Calculated properties

r2SCAN+rVV10 run on BaMnO4 in Pnma finished: mean atomic volume = 15 A^3/atom [experiment: volume 15.10 Å³/atom (diffraction)]
hybrid DFT (HSE06) run on Cu2ZnSiTeSe3 in Cm finished: mean atomic volume = 23 A^3/atom
hybrid DFT (HSE06) run on inverse spinel NiFe2O4 in Imma finished: mean atomic volume = 10 A^3/atom
PBE0 run on TlAg7Au8F32 in I422 finished: mean atomic volume = 16 A^3/atom